Calculated properties

antifluorite dicalcium germanide by DFT-r2SCAN => shear modulus (VRH average) 26.97 GPa, Hill-averaged Young's modulus 65.47 GPa, second-order elastic constant C$_{11}$ 87.48 GPa, second-order elastic constant C$_{12}$ 13.45 GPa, second-order elastic constant C$_{44}$ 21.78 GPa
anti-NiAs-type niobium nitride by DFT-PBEsol => theoretical density 8.515 g cm⁻³, average nearest-neighbor distance 2.193 angstrom, lattice parameter along the a axis 2.957 angstrom, cell length c 5.507 angstrom, min. NN distance for Nb 2.193 angstrom; vs experimental value: a = 2.968, c = 5.548 Å (hexagonal); NbN (phase not stated): density = 8.4 g/cm³ (298 K)
InAlO$_3$ (R3, rhombohedral), (0001) in-plane biaxial strain of +2.25%, no out-of-plane cell relaxation by DFT-PBEsol => strain energy 15.23 meV per atom, direction-averaged in-plane stress σ$_{ip}$ (positive for tension) 9.918 GPa
BiSbTe$_3$, ultrathin sheet, uniaxial strain ε$_{yy}$ = -0.75%, y in-plane and ⊥ shortest lattice vector by HSE06@PBE => calculated E$_g$^dir 1.370 eV
Rb$_4$Au$_7$Sn$_2$ (R$\bar{3}$m, rhombohedral) by DFT-r2SCAN => density of states within about 0.4 eV of the Fermi energy 0.247 states/eV per atom
Co$_2$RhNiP$_2$ (P$\bar{6}$2m, hexagonal), under uniaxial strain of +1% in the [0001] direction by MACE-MPA-0 (machine-learned potential) => strain energy 0.459 meV per atom, uniaxial stress (tension positive) 1.303 GPa
ordered W$_{0.75}$Mo$_{0.25}$Si$_2$ (C2/m, monoclinic), -1.5% equibiaxial strain in (010) by DFT-PBEsol => average volume per atom 13.0 Å³/atom
magnesium oxide, under 3 GPa pressure by DFT-r2SCAN => average volume per atom 9.1 Å³/atom; vs experimental value: MgO (Fm-3m) at ambient pressure: volume = 9.34 Å³/atom (diffraction)
hexagonal YAlO3 (P63/mmc) by DFT-PBE (remark: without LO-TO splitting) => highest phonon wavenumber at q = 0 (without LO–TO splitting) 828 cm-1
Zr2HfO6 (P-3m1) by DFT-r2SCAN => m$_e$* 0.97 m0
ordered Sc$_{0.5}$Ga$_{0.5}$N (P3m1, trigonal), +2% equibiaxial strain in (11$\bar{2}$0) by PET-OMAD-S (machine-learned potential) => average volume per atom 13.1 Å³/atom
ScGaAl$_2$O$_6$ (R3, rhombohedral), R3 ordered phase, 100% dissimilar pairs by DFT-PBEsol => average volume per atom 9.5 Å³/atom